Computed values

## Ta-V-Co compound Ta2V3Co in R-3m
HSE06 results
V/N: 14.1 Å³ per atom

## PbGe in Pmma
PET-MAD-S 1.6 (machine-learned potential) results
V/N: 31.9 Å³ per atom

## Co2Ni2AsP in Imma
HSE06 results
V/N: 11.4 Å³ per atom

## ordered Ge0.5Sn2.5C in R3m
HSE06 results
V/N: 22.1 Å³ per atom

## cadmium mercury zinc sulfide CdHgZn2S4 in R3m
PBEsol results
V/N: 22.0 Å³ per atom

## ScIrGa2 in Cmcm, -3% uniaxial strain along [010]
r²SCAN results
V/N: 16.6 Å³ per atom

## ordered Ba0.5Ca0.5F in R-3m, +0.8% uniaxial strain along [11-20]
r²SCAN results
V/N: 26.4 Å³ per atom

## HgGaSeI in P3m1
rVV10 results
V/N: 30.9 Å³ per atom

## La-Y-Bi compound LaYBi2 in R-3m
r²SCAN results
V/N: 34.2 Å³ per atom

## Ru3Si in Fm-3m
PET-OMat-S (machine-learned potential) results
V/N: 13.7 Å³ per atom

## cesium copper selenide CsCuSe in Cmcm, +2.4% uniaxial strain along [100]
LDA results
V/N: 34.0 Å³ per atom

## ordered Zn0.5Cd0.5O in P-6m2
HSE12s results
V/N: 13.5 Å³ per atom

## LiFe2SiP in I4mm
PBEsol results
V/N: 12.8 Å³ per atom

## CsCaCO3F in P-6m2
PBEsol results
V/N: 15.9 Å³ per atom
measured: CsCaCO3F (P-62m): volume = 16.19 Å³/atom (293 K, diffraction)

## skippenite (Bi2Se2Te) in R-3m, at 6 GPa
BLYP+D3(BJ) results
V/N: 27.7 Å³ per atom
measured: Bi2Se2Te (R-3m) at ambient pressure: volume = 29.43 Å³/atom (diffraction)

## TlGaSSe in P63mc, +1.2% biaxial strain in the (0001) plane
PET-MAD-S 1.6+D3(BJ) (machine-learned potential) results
V/N: 26.3 Å³ per atom

## magnesium yttrium indium oxide MgYIn2O in P4/mmm
HSE06 results
V/N: 22.1 Å³ per atom

## LaHg3Al in I4mm, +1% biaxial strain in the (001) plane
r2SCAN+SOC results
V/N: 24.0 Å³ per atom

## Ti-Pd-In compound TiPd2In in Fm-3m
rVV10 results
V/N: 17.1 Å³ per atom

## beryllium cadmium telluride BeCd2Te3 in P3m1
PBEsol results
V/N: 30.0 Å³ per atom

## Ga3BP4 in Pmm2
PET-MAD-S 1.6 (machine-learned potential) results
V/N: 17.8 Å³ per atom

## titanium nickel palladium germanide Ti3NiPd2Ge3 in Amm2, +1.5% uniaxial strain along [100]
r2SCAN+SOC results
V/N: 15.0 Å³ per atom

## beryllium zinc selenide BeZnSe2 in P-4m2, -2% uniaxial strain along [001]
PBEsol results
V/N: 19.4 Å³ per atom

## NbPd2Sn in Fm-3m
vdW-DF3-opt2 results
V/N: 17.1 Å³ per atom

## In4Ga2P3As3 in P3m1
PET-OMat-S (machine-learned potential) results
V/N: 26.1 Å³ per atom

## Au-Cd compound AuCd4 in I4/mmm
optB88-vdW results
V/N: 21.4 Å³ per atom

## Bi2Se3 in P21/m
WC results
V/N: 29.9 Å³ per atom
measured: Bi2Se3 (R-3m): volume = 28.38 Å³/atom (diffraction)

## Li2CdSiSe4 in I-4
vdW-DF-cx results
V/N: 24.3 Å³ per atom

## Cr-Al compound CrAl3 in I4/mmm
MACE-MPA-0 (machine-learned potential) results
V/N: 14.2 Å³ per atom

## delta-AuSn, +1% uniaxial strain along [0001]
GAM results
V/N: 26.1 Å³ per atom
measured: unstrained AuSn (P63/mmc): volume = 22.35 Å³/atom (diffraction)

## Mg-La-Zn compound Mg2LaZn2 in I4/mmm, -2% biaxial strain in the (110) plane
PBEsol results
V/N: 21.8 Å³ per atom

## strontium lanthanum tantalum selenide Sr2LaTaSe6 in R-3
r2SCAN+D3(BJ)-ATM results
V/N: 29.7 Å³ per atom